MgMoSe4 (magnesium molybdenum selenide) (No. 15), +1.5% biaxial strain in the (010) plane
functional: r2SCAN+rVV10
a: 7.534 Å
lattice constant b: 15.24 Å
c lattice constant: 6.321 Å
D_calc: 4.865 g/cm3
average nearest-neighbor distance: 2.448 Å
shortest Mo–neighbor distance in the first coordination shell: 2.301 Å

LiSeAsS (No. 6)
functional: hybrid DFT (HSE06)
enthalpy of formation: -0.65 eV per atom

La6LuScO2 (lanthanum lutetium scandium oxide) (No. 225)
functional: DFT (PBEsol)
minimum optical phonon frequency ω_min at the Γ point (imaginary modes negative): 47.87 1/cm

KLiCdS2 (potassium lithium cadmium sulfide) (No. 119)
functional: B1WC
calculated Eg (direct): 2.888 eV

TeS2 (C2)
functional: r2SCAN+D3(BJ)
remark: doubtful: two programs disagree under rev-vdW-DF2
a: 7.918 Å
lattice constant b: 4.184 Å
average nearest-neighbor distance: 2.201 Å

Al4Sb3N (No. 8)
functional: DFT (PBEsol)
calculated bandgap: 0.00 eV

Cd3Ag3Al2 (P-62m)
functional: DFT (PBEsol)
enthalpy of formation: 0.06 eV per atom

Ba4ZnCd3Sn4 intermetallic (No. 44)
functional: DFT (r2SCAN)
DOS near EF (about ±0.4 eV): 0.279 states/eV per atom
ω_max(Γ) of the simulation cell: 161.8 1/cm

Mg2Y3Sc intermetallic (No. 123), -3% uniaxial strain along [100]
functional: DFT (PBEsol)
remark: without LO-TO splitting
top zone-centre optical mode: 228 1/cm

tetragonal LaVO4
functional: DFT (PBEsol)
remark: without LO-TO splitting
top zone-centre optical mode: 870 1/cm
measured: LaVO4 (P21/c): highest zone-centre phonon 882 cm⁻¹ (single crystal, polarized Raman)

Al2ScGaN4 (aluminum scandium gallium nitride) (No. 160)
functional: hybrid DFT (HSE06)
calculated Eg (direct): 3.582 eV

HfTe (hafnium telluride) (No. 109)
functional: DFT (r2SCAN)
volume: 23.5 A^3/atom

Na2NiZnO4 (sodium nickel zinc oxide) (No. 10)
functional: SOGGA
volume: 10.1 A^3/atom

AlS (aluminum sulfide) (No. 12)
functional: r2SCAN+D3(BJ)
volume: 21.8 A^3/atom

SrTa2S5O (No. 8)
functional: hybrid DFT (HSE06)
remark: doubtful: the cell and its end members may not have kept one structure
mixing energy relative to SrTa2O6 and SrTa2S6 in the P-31m structure: -3.350 meV atom⁻¹

CClF3 (No. 36)
functional: r2SCAN+D3(BJ)
remark: without LO-TO splitting
top zone-centre optical mode: 1170 1/cm

BaSrRu4Ge2AsP (No. 38)
functional: DFT (r2SCAN)
enthalpy of formation: -0.73 eV per atom

HfZrSi (hafnium zirconium silicide) (No. 129)
functional: hybrid DFT (HSE06)
B0: 128 GPa

PtPd intermetallic (No. 187)
functional: hybrid DFT (HSE06)
remark: doubtful: it includes the strain energy of another functional's geometry
enthalpy of formation: 0.01 eV per atom

AuAsO4 (No. 15)
functional: r2SCAN+D3(BJ)-ATM
enthalpy of formation: -0.82 eV per atom

Rb3BrI2 (P-3m1)
functional: DFT (PBEsol)
elastic modulus C13: 9.80 GPa
elastic modulus C33: 16.17 GPa
elastic modulus C44: 9.71 GPa
νH: 0.291
speed of sound (longitudinal, polycrystalline): 2.341 km s⁻¹
polycrystalline shear wave velocity: 1.271 km s⁻¹

CuBC4N4 (P-43m), +2.4% biaxial strain in the (111) plane
functional: r2SCAN+D3(BJ)
calculated Eg (direct): 3.518 eV

BaRuAs (P4/nmm)
functional: hybrid DFT (HSE06)
remark: without LO-TO splitting
top zone-centre optical mode: 278 1/cm

half-Heusler TiIrAs
functional: DFT-LDA
mh* (harmonic average over directions): 0.372 m0

Cd2Au3Si (cadmium gold silicide) (No. 166)
functional: DFT-LDA
volume: 17.6 A^3/atom

Zn2SnSe4 (zinc tin selenide) (No. 82)
functional: r2SCAN+D3(BJ)
remark: doubtful
total (electronic + ionic) dielectric constant: 10.4

NaNiCl3 (sodium nickel chloride) (No. 148)
functional: HISS
calculated bandgap: 5.37 eV

K3PS3 (No. 160)
functional: SevenNet-l3i5 (machine-learned potential)
minimum optical phonon frequency ω_min at the Γ point (imaginary modes negative): 49.18 1/cm

MgZn3Se3Te (No. 156), +0.5% biaxial strain in the (11-20) plane
functional: hybrid DFT (HSE06)
volume: 25.6 A^3/atom

Na2Mg2AsSb (No. 99)
functional: N12
minimum optical phonon frequency ω_min at the Γ point (imaginary modes negative): 93.62 1/cm

Na3BiSb2Te6 (No. 12)
functional: DFT (r2SCAN)
mean bond length at the Bi site for 6-fold coordination: 3.149 Å
mean bond length at the Sb site for 6-fold coordination: 3.094 Å

orthorhombic Ag3Sn
functional: DFT (r2SCAN)
a: 4.821 Å
lattice constant b: 6.005 Å
c lattice constant: 5.203 Å
D_calc: 9.753 g/cm3
average nearest-neighbor distance: 2.955 Å
shortest Ag–neighbor distance in the first coordination shell: 2.948 Å
measured: a = 4.78, b = 5.968, c = 5.184 Å (diffraction, on the paper's own axes), density 9.83 g/cm³ (aged filings)